IrNi5 (P-62m, #189), under 4 GPa pressure | HSEsol | net moment: 0.82 μB per atom
CrNi3 (Pmmm, #47), +0.5% (001) biaxial strain | DFT-PBEsol | lattice constant a: 2.457 Å | lattice constant b: 3.532 Å | lattice constant c: 4.853 Å | density: 8.993 g/cm³ | mean distance to the nearest neighbour: 2.415 Å | shortest distance from Ni to its first shell of neighbours: 2.405 Å
MgZrSe2 (P6_3/mmc, #194) | DFT-PBEsol | volume: 19.8 Å³ per atom
Ga4Al4Te3SeS4 (P3m1), -4.5% uniaxial strain along [11-20], other dimensions held | rev-vdW-DF2 (remark: doubtful) | hole mass (harmonic mean over directions): 0.260 m_e
ordered Cd0.375Hg0.625S0.5Se0.5 (P3m1, #156) | r²SCAN0 | calculated band gap: 1.03 eV
CsPbI3 (Cmcm, #63) | DFT (r2SCAN) | calculated band gap: 2.77 eV
B6As5Sb (Cm), -2% biaxial strain in the (001) plane | SCAN+rVV10 | calculated band gap: 0.78 eV
C10H7N3 (P-1, #2) | rSCAN | calculated band gap: 2.41 eV
Fe3Al (Fm-3m, #225), +2% (111) biaxial strain | EAM (force field) | energy relative to the unstrained cell: 8.865 meV/atom | mean in-plane stress, positive in tension: 5.461 GPa
MnFe3Se4 (P-42m, #111) | rev-vdW-DF2+SOC | net moment: 0.03 μB per atom
VBr3 (C2/m), spins alternating (001) planes | DFT (LDA) (remark: doubtful: it includes the strain energy of another functional's geometry) | energy relative to the ferromagnetic start: 8.85 meV per V atom
HfAgSi2 (P4/nmm, #129) | DFT-PBEsol | volume: 16.2 Å³ per atom
MnCo2Ni5 (Cmmm, #65) | DFT (LDA) (remark: doubtful: it includes the strain energy of another functional's geometry) | energy of formation: 0.04 eV per atom
K2LiScBr6 (I4/m, #87) | DFT-PBEsol (remark: doubtful) | mean electron mass: 2.39 electron masses
C10Br8N2 (P2_1/c, #14), under 2 GPa pressure | MACE-MPA-0+D3(BJ) (machine-learned potential) | lowest optical phonon at the zone centre (negative if imaginary): 12.97 cm⁻¹
Ba2Ni3P3 (Immm, #71) | DFT (r2SCAN) | volume: 20.9 Å³ per atom
Cs2TlAlCl6 (Fm-3m, #225), +1.5% (111) biaxial strain | DD-PBE0 | calculated smallest direct gap: 6.471 eV
In3Al3S2Te4 (Cm, #8) | rev-vdW-DF2 | hole mass (harmonic mean over directions): 0.483 m_e
Li7Cu (Cmmm, #65), shear strain of +1.5% between the [010] and [100] directions | DFT-PBEsol | mean distance to the nearest neighbour: 2.710 Å | shortest distance from Li to its first shell of neighbours: 2.602 Å | longest distance from Li to its first shell of neighbours: 3.354 Å
Rb2CuAuCl2Br4 (I4/mmm, #139) | GW (G0W0 from HSE06) | calculated smallest direct gap: 1.439 eV
CaZr4N5 (I4/m, #87) | DFT-PBEsol | volume: 12.1 Å³ per atom
La2Ni4ZnGa3 (P-4m2, #115), -1.2% axial strain in the [110] direction | SCAN+rVV10 | density of states within about 0.2 eV of the Fermi level: 0.778 states/eV per atom
CSe2 (P4_2/mnm, #136), under 0.5 GPa pressure | rVV10 | shear modulus (Hill average): 2.41 GPa | Young's modulus (Hill average): 6.73 GPa | elastic constant C11: 11.33 GPa | elastic constant C12: 10.65 GPa | elastic constant C13: 10.49 GPa
V3B2 (P4/mbm), -1.6% biaxial strain in the (001) plane | vdW-DF3-opt2 | volume: 9.5 Å³ per atom [experiment: unstrained V3B2 (P4/mbm): volume = 10.02 Å³/atom (diffraction)]